Ba3V2Si4O14 in C2 / PBE+U / net moment: 0.17 μB/atom
β-iron monoboride in Pnma / GGA-PBE / net moment: 0.59 μB/atom; vs experimental value: saturation moment per atom 0.56 μB (FeB type, bulk magnetic measurements)
SnCd3Se2Te2 in P4mm / r2SCAN+rVV10 / density of states within about 0.2 eV of the Fermi level: 0.174 states/eV per atom
α-caesium lead triiodide in Pm-3m / GGA-PBEsol / lattice constant a: 6.256 Å / density: 4.889 g/cm³ / mean distance to the nearest neighbour: 3.387 Å; vs experimental value: a = 6.289 Å (cubic perovskite)
VPd2Te4Se2 in P3m1 / GGA-PBE / density of states within about 0.2 eV of the Fermi level: 0.597 states/eV per atom / spin polarisation near the Fermi level: 48.75 % / largest spin moment on one atom: 1.733 μB
Mg3PdCu8 intermetallic in P-4m2, applied [100]–[001] shear of +4.5% / GGA-PBEsol / mean distance to the nearest neighbour: 2.518 Å / shortest distance from Cu to its first shell of neighbours: 2.390 Å / longest distance from Cu to its first shell of neighbours: 2.936 Å
V2W2CN3 in Pmm2 / GGA-PBEsol / density of states within about 0.2 eV of the Fermi level: 0.291 states/eV per atom
MoVS2Se2 in P3m1 / DFT-LDA (remark: doubtful: it includes the strain energy of another functional's geometry) / energy of formation: -0.90 eV/atom
MnCoSe (manganese cobalt selenide) in F-43m, with the lattice vectors of MnCoTe / GGA-PBEsol / net moment: 1.33 μB/atom
CrSi2-type tantalum digermanide, -1.5% [0001] uniaxial strain / r²SCAN / density of states within about 0.2 eV of the Fermi level: 0.345 states/eV per atom
Ti4Ir7Co intermetallic in C2/m / BLYP / density of states within about 0.4 eV of the Fermi level: 1.235 states/eV per atom
GeSi7 in R3m, -2% (0001) biaxial strain / DFT-LDA (remark: doubtful: the gap is so narrow that the bands may be inverted) / mean electron mass: 0.27 m_e
zincblende zinc monoselenide in F-43m, +3% (001) biaxial strain, out-of-plane dimension fixed / GGA-PBEsol (remark: without LO-TO splitting) / top optical phonon: 189 cm-1; vs experimental value: unstrained ZnSe (zincblende, F-43m): highest zone-centre phonon 207 cm⁻¹ (Raman scattering)
Nb3V2N5 (niobium vanadium nitride) in Amm2, +2% (100) biaxial strain, out-of-plane dimension fixed / PET-OMat-S (machine-learned potential) / energy relative to the unstrained cell: 18.18 meV/atom / mean in-plane stress, positive in tension: 13.62 GPa
PbSnSTe in R3m / GGA-PBE / volume: 30.1 Å³/atom
CdMnSeTe in R-3m / GGA-PBE (remark: doubtful: it relaxed to a cell whose proportions differ from the given one's by over 8%) / net moment: 1.23 μB/atom
YInN2 (yttrium indium nitride) in I4/mmm / GGA-PBE / volume: 14.0 Å³/atom
In4PAs3 in Pm / PET-OMAD-S (machine-learned potential) (remark: without LO-TO splitting) / top optical phonon: 298 cm-1
YAlPb intermetallic in Cmcm / SevenNet-l3i5 (machine-learned potential) (remark: doubtful: it relaxed to a cell whose proportions differ from the given one's by over 8%; without LO-TO splitting) / top optical phonon: 244 cm-1
cubic zinc telluride / GW (G0W0 from PBEsol) / calculated band gap: 2.24 eV; vs experimental value: band gap 2.28 eV (298 K)
vanadium(II) selenide in Cmcm, under 8 GPa / mBJ / net moment: 0.00 μB/atom
WC-type NbN in P-6m2, +1% uniaxial strain along [0001] / DFT-LDA / mean transverse strain: -0.182 %
Al2B2N3P in Pmm2 / rVV10 / calculated smallest direct gap: 1.572 eV
Ti3Si3N8 in P-6 / GGA-PBE / hole mass (harmonic mean over directions): 1.832 m_e
wurtzite indium monoantimonide, +0.8% (0001) biaxial strain / GGA-PBE / lattice constant a: 4.719 Å / lattice constant c: 7.670 Å / density: 5.312 g/cm³ / mean distance to the nearest neighbour: 2.884 Å / shortest distance from In to its first shell of neighbours: 2.884 Å / longest distance from In to its first shell of neighbours: 2.886 Å; vs experimental value: InSb (P63mc): a = 4.571, c = 7.522 Å (nanostructure, X-ray diffraction); unstrained InSb (zinc blende, F-43m): density 5.789 g/cm³
ZrMn6Al3As3 (zirconium manganese aluminum arsenide) in P-6m2, +1.5% (0001) biaxial strain / GGA-PBEsol / density of states within about 0.4 eV of the Fermi level: 0.616 states/eV per atom / spin polarisation near the Fermi level: 6.50 % / largest spin moment on one atom: 2.039 μB / energy relative to the unstrained cell: 6.616 meV/atom / mean in-plane stress, positive in tension: 5.225 GPa
weberite-type Y3TaO7 in C2221 / r²SCAN (remark: doubtful: it includes the strain energy of another functional's geometry) / energy of formation: -3.77 eV/atom
Pd3RuGe2Si2 in Pm / MACE-MPA-0 (machine-learned potential) (remark: without LO-TO splitting) / top optical phonon: 316 cm-1
In3AlGa2P6 (indium aluminum gallium phosphide) in P31m / r2SCAN+D3(BJ) (remark: without LO-TO splitting) / top optical phonon: 422 cm-1
Re3B in Cmcm, at 4 GPa / GGA-PBE / calculated band gap: 0.00 eV; vs experimental value: Re3B (Cmcm) at ambient pressure: band gap 0 eV (a metal, no gap)
Cu3In2AlO6 (copper indium aluminum oxide) in C2/m, +1% [100] uniaxial strain / optB88-vdW (remark: doubtful) / hole mass (harmonic mean over directions): 4.393 m_e
full-Heusler MnRu2Si, +3% (001) biaxial strain / GGA-PBEsol / volume: 12.9 Å³/atom